Calculated properties

RuCoNiSi<sub>6</sub> (No. 156), biaxially strained by +1% in the (0001) plane / MACE-MPA-0 (machine-learned potential) / energy relative to the unstrained cell: 1.643 meV/atom / mean in-plane stress, positive in tension: 1.899 GPa
trigonal InVS2Se2 (P3m1) / PBE+D3(BJ) / energy of formation: -0.42 eV per atom
SnSiO<sub>4</sub> (No. 65), (010) biaxial strain, ε<sub>∥</sub> = +1%, ε<sub>⊥</sub> = 0 / SevenNet-l3i5 (machine-learned potential) / energy relative to the unstrained cell: 4.202 meV/atom / mean in-plane stress, positive in tension: 6.482 GPa
MnIrCoNi<sub>5</sub> (No. 47) / DFT (PBEsol) / volume: 11.2 Å³ per atom
SnBi<sub>2</sub>Te<sub>4</sub> (No. 119), at 4 gigapascals / DFT (PBE) / volume: 32.9 Å³ per atom
TiO<sub>2</sub>-II (No. 60), biaxially strained by +1.2% in the (010) plane / DFT (PBEsol) / energy relative to the unstrained cell: 3.125 meV/atom / mean in-plane stress, positive in tension: 4.338 GPa
hexagonal Mg4AsBr5 (P-62m) / SevenNet-l3i5 (machine-learned potential) / volume: 29.6 Å³ per atom
TiMoC<sub>2</sub> (No. 166) / SevenNet-l3i5 (machine-learned potential) / volume: 10.3 Å³ per atom
TiSi3C4 (R3m) / GFN1-xTB (tight binding) (remark: without LO-TO splitting) / top optical phonon: 791 cm⁻¹
GaTe, sheet, -1% biaxial strain in its plane / PET-MAD-S 1.6 (machine-learned potential) / energy relative to the unstrained cell: 1.735 meV/atom / mean in-plane stress, positive in tension: -0.789 N/m
Sc<sub>3</sub>In<sub>2</sub>N<sub>5</sub> (No. 166), at 2 gigapascals / DFT (PBEsol) / volume: 11.6 Å³ per atom
Cd<sub>3</sub>SSe<sub>2</sub> (No. 71) / DFT (PBEsol) / bulk modulus: 75 GPa
Ba<sub>2</sub>ZrPbO<sub>6</sub> (No. 225), biaxially strained by -1% in the (111) plane / DFT (PBEsol) / lowest optical phonon at the zone centre (negative if imaginary): -109.2 cm⁻¹ / mean electronic relative permittivity: 5.157 / long-wavelength refractive index (mean over directions): 2.271 / birefringence (extraordinary less ordinary index): 0.014
YAlO<sub>3</sub> (No. 167), biaxially strained by -1% in the (0001) plane / DFT-LDA / energy relative to the unstrained cell: 3.246 meV/atom / mean in-plane stress, positive in tension: -5.419 GPa
MgScAlO<sub>4</sub> (No. 160), +1.6% axial strain in the [11-20] direction / DFT (PBEsol) / calculated smallest direct gap: 4.244 eV
MnSO<sub>4</sub> (No. 216), at 1.5 gigapascals / r2SCAN meta-GGA / volume: 20.9 Å³ per atom [experiment: MnSO4 (Cmcm) at ambient pressure: volume 12.09 Å³/atom (diffraction)]
Cd<sub>4</sub>SnSe<sub>5</sub> (No. 139), constrained to the Pb<sub>4</sub>SnSe<sub>5</sub> lattice / WC / density of states within about 0.2 eV of the Fermi level: 0.147 states/eV per atom
SiC<sub>7</sub> (No. 215), biaxially strained by +2.4% in the (001) plane / PET-OMat-S (machine-learned potential) (remark: without LO-TO splitting) / top optical phonon: 1160 cm⁻¹
LaY5Al2O12 (Cm) / SevenNet-0 (machine-learned potential) / volume: 13.8 Å³ per atom
InGaPSb (No. 25), biaxially strained by +2.4% in the (100) plane / vdW-DF-cx / volume: 28.6 Å³ per atom
Ta<sub>3</sub>Mo (No. 123), biaxially strained by -2.25% in the (001) plane / PET-OMAD-S (machine-learned potential) / volume: 16.7 Å³ per atom
SiGe (No. 40), uniaxial ε_[100] = +1.6%, ε<sub>⊥</sub> = 0 / PBE0 / calculated smallest direct gap: 1.692 eV
Ga3AlN4 (C2/m) / DFT (PBEsol) / calculated smallest direct gap: 1.629 eV [experiment: Ga3AlN4 (alloy, P63mc): band gap 3.95 eV (film, 106 nm, 300 K, spectroscopic ellipsometry)]
ScSbSeTe<sub>2</sub> (No. 160) / PBE+D3(BJ) (remark: without LO-TO splitting) / top optical phonon: 243 cm⁻¹